DFT results

LuNiSiN (space group P4/nmm) / DFT (LDA) / formation energy: -1.31 eV/atom
Sr2AuAs (space group R-3m) / RPA@r²SCAN / total-energy difference E − E_Fm-3m: 57.78 meV per atom
CuV5 (space group Cmmm) / SOGGA11 / mean density of states in a window of roughly ±0.2 eV centred on E_F: 1.401 states/eV per atom
In4GaP3Sb2 (space group R3m), +1.6% biaxial strain in the (11-20) plane, other dimensions held / DFT (r2SCAN) / average nearest-neighbor distance: 2.616 angstrom / shortest Sb nearest-neighbour distance: 2.686 angstrom / distance from Sb to its farthest first-shell neighbor: 2.863 angstrom
CuInS2 (space group R3m) / DFT (r2SCAN) / formation energy: -0.59 eV/atom; vs measured: CuInS2 (I-42d): formation enthalpy = -222 kJ/mol, or -0.574 eV per atom (give or take 0.034, from 902 to 1,110 K, by Knudsen-cell mass spectrometry)
CuK2RbSe2 (space group I4/mmm) / B3LYP / theoretical E_g^dir: 2.969 eV / median optical excitation energy: 6.641 eV
AgGaHg2S4 (space group I-42m), +2% biaxial strain in the (001) plane / DFT (PBEsol) (remark: without LO-TO splitting) / top zone-centre optical mode: 326 cm^-1
N3TaTiV (space group P3) / vdW-DF-cx / mean density of states in a window of roughly ±0.4 eV centred on E_F: 0.305 states/eV per atom
SSe3SnTa (space group P3m1) / HSE12s / theoretical energy band gap: 0.00 eV
RhTi (space group P2/m) / HISS / theoretical energy band gap: 0.00 eV; vs measured: RhTi (phase not stated): band gap = 0 eV (a metal, no gap)
NbPd2Zn (space group I4/mmm) / hybrid DFT (HSE06) / theoretical energy band gap: 0.00 eV
LaIrP (space group I41md) / DFT (PBEsol) (remark: without LO-TO splitting) / top zone-centre optical mode: 343 cm^-1